AgSn2 (P6/mmm) (at 4 GPa) was studied in DFT (PBE), where its a-axis lattice constant equals 5.185 Å, its lattice parameter c equals 3.004 Å, its ρ_calc equals 8.197 g/cc, its mean nearest-neighbor separation equals 2.997 Å, its min. Sn–1NN distance equals 2.994 Å and its largest Sn–ligand distance in the first coordination shell equals 3.349 Å.

ordered Hg₀.₅Cd₀.₅Se₀.₅Te₀.₅ (P4/mmm) was studied in DFT (PBE), where its average DOS within approximately ±0.2 eV of the Fermi level equals 0.359 states/eV per atom.

TiMoRu₃Ni₃ (P4mm) was studied in DFT (r2SCAN), where its volume equals 12.9 A^3/atom.

CrB-type yttrium monosilicide (ε_biax = +2.4% in the (100) plane) was studied in DFT (PBE), where its average DOS within approximately ±0.2 eV of the Fermi level equals 0.588 states/eV per atom, its ⟨vF⟩ equals 4.048 10⁵ m/s, its ΔE vs. the undeformed cell equals 13.33 meV per atom and its avg. in-plane stress (+ = tension) equals 3.878 GPa.

Within DFT (PBE), Ca3SiGe5 (R3) (-1.6% biaxial strain in the (0001) plane) is found to have a strain perpendicular to the (0001) plane of 1.375 %.

MnSbS₂Br (C2/m) (nonmagnetic calculation) was studied in DFT (PBEsol), where its a-axis lattice constant equals 12.27 Å, its b-axis length equals 3.566 Å, its lattice parameter c equals 8.627 Å, its ρ_calc equals 5.648 g/cc and its mean nearest-neighbor separation equals 2.363 Å. In experiments on MnSbS2Br (C2/m), a = 12.669, b = 3.851, c = 9.585 Å (diffraction, on the paper's own axes).

Within DFT (PBE), yttrium oxyselenide (P3̄m1) (ε_[0001] = +2%, uniaxial) is found to have a lowest q = 0 optical phonon frequency ν_opt (minus sign if imaginary) of 127.8 cm-1 and an ε∞ (isotropic average) of 5.569.

Ga₃PAsSb (Cm) was studied in DFT (PBEsol), where its heat of formation equals -0.25 eV/atom.

Within DFT (r2SCAN), Ti₃C₂Ge (P6₃/mmc) is found to have a volume of 12.3 A^3/atom.

Within DFT (LDA), indium zinc sulfide (Ama2) is found to have a calculated energy gap of 1.16 eV. In experiments on ZnIn2S4 (hexagonal, P63mc), the band gap is 2.4 eV (powder, UV-vis diffuse reflectance).

AgCu₅Al₂ (R3̄m) was studied in rev-vdW-DF2, where its volume equals 13.3 A^3/atom.

Mg₃Na₂P₂S (P4/mmm) was studied in DFT (r2SCAN), where its lowest q = 0 optical phonon frequency ν_opt (minus sign if imaginary) equals 96.52 cm-1.

Within DFT (PBE), MgCo₂Sn₂S₂ (C2/m) (ε_biax = -4.5% in the (001) plane) is found to have an average DOS within approximately ±0.2 eV of the Fermi level of 0.466 states/eV per atom, a largest on-site spin moment of 0.000 Bohr magnetons, a ΔE vs. the undeformed cell of 27.66 meV per atom and an avg. in-plane stress (+ = tension) of -6.162 GPa.

A sheet of MoSSe (+3% biaxial strain in its plane) was studied in LAK (remark: doubtful), where its ionisation energy equals 5.48 eV.

Within HSE06@PBE, Ge2N2O (Cmc21) (-1.6% biaxial strain in the (001) plane) is found to have a calculated energy gap of 4.40 eV.

manganese monosulfide (Cmc2₁) was studied in MACE-MPA-0 (machine-learned potential), where its volume equals 23.0 A^3/atom. Experiment gives MnS (F-43m) a volume of 21.95 Å³/atom (diffraction).

CoCuSn₂ (Pnnm) was studied in WC, where its volume equals 17.3 A^3/atom.

Within DFT (PBE), Er3Mn4Co5Pb6 (Cmmm) is found to have an a-axis lattice constant of 9.802 Å, a b-axis length of 17.10 Å and a lattice parameter c of 4.399 Å.

RuNiAl2 (P4/mmm) (-3% biaxial strain in the (001) plane) was studied in PET-OMat-S (machine-learned potential), where its lowest q = 0 optical phonon frequency ν_opt (minus sign if imaginary) equals 174.1 cm-1.

Within DFT (LDA), NbTi₃Si₈ (Pmm2) is found to have a calculated energy gap of 0.00 eV.

Within optB88-vdW, ordered Hf₀.₂₅Ti₀.₇₅O₂ (C2/m) (remark: doubtful) is found to have a conduction-band effective mass of 0.94 m_0.

ordered Si₀.₅Sn₀.₅ (R3m) (ε_[112̄0] = -2.25%, uniaxial) was studied in LAK, where its average DOS within approximately ±0.2 eV of the Fermi level equals 0.065 states/eV per atom, its ΔE vs. the undeformed cell equals 4.549 meV per atom and its stress along the uniaxial loading direction (positive for tension) equals -2.219 GPa.

scheelite thorium orthogermanate (ε_biax = +0.75% in the (001) plane) was studied in PET-OMat-S (machine-learned potential), where its volume equals 13.1 A^3/atom. Measurements on unstrained ThGeO4 (I41/amd) find a volume of 14.24 Å³/atom (diffraction).

Within DFT (PBEsol), a free-standing 2D crystal of ordered GaSe₀.₂₅S₀.₇₅ (-0.8% in-plane uniaxial strain perpendicular to the shortest lattice vector) (remark: doubtful) is found to have an EA of 3.76 eV.

ordered W₀.₂₅Mo₀.₇₅N (P6₃mc) (ε_biax = +2% in the (0001) plane) was studied in DFT (PBEsol), where its average DOS within approximately ±0.4 eV of the Fermi level equals 0.390 states/eV per atom, its ΔE vs. the undeformed cell equals 14.98 meV per atom and its avg. in-plane stress (+ = tension) equals 11.33 GPa.

Within MEAM (force field), CrFeNi₂ (Pmmm) is found to have a bulk modulus B of 186 GPa.

Within rSCAN, TiVFe₂ (P4/mmm) (remark: doubtful: it includes the strain energy of another functional's geometry) is found to have a heat of formation of -0.11 eV/atom.

Within MACE-MPA-0 (machine-learned potential), Fe₂CoPt (Amm2) is found to have a volume of 12.9 A^3/atom.

YScInN3 (P3m1) was studied in DFT (PBEsol), where its static dielectric constant ε0 equals 45.4.

Within rSCAN, bismuth tungsten oxide (Cmce) (remark: doubtful) is found to have a conduction-band effective mass of 0.36 m_0.

ordered Hf₀.₅Zr₀.₅O₂ (I4̄m2) (under +4.5% shear between [110] and [001]) was studied in DFT (r2SCAN) (remark: without LO-TO splitting), where its highest-frequency Γ mode without LO–TO splitting equals 636 cm-1.

ordered Zr₀.₅Ti₀.₅O₂ (P4/nbm) was studied in HSE03, where its calculated energy gap equals 4.32 eV. Measurements on Zr0.5Ti0.5O2 (alloy, Pbcn) find a band gap of 3.65 eV (diffuse reflectance at room temperature).